Calculated properties

Crystal & Symmetry & System & Method & Result & measured \\
\hline
cubic Tl2LiAlH6 & Fm-3m, cubic & - & PBEsol & CBM effective mass 0.25 mₑ & - \\
trigonal MoF6 & P-31m, trigonal & at 0.5 GPa & rev-vdW-DF2 & cell volume per atom 14 Å3/atom & MoF6 (Pnma) at ambient pressure: volume 14.21 Å³/atom (diffraction) \\
rhombohedral Ag3Co3Al & R3m, rhombohedral & spins ferromagnetic & AM05 & total magnetic moment per atom 0.5 μB/atom & - \\
tetragonal BaAl2ZrO6 & P4/mmm, tetragonal & - & r2SCAN & E_f -3.2 eV per atom & - \\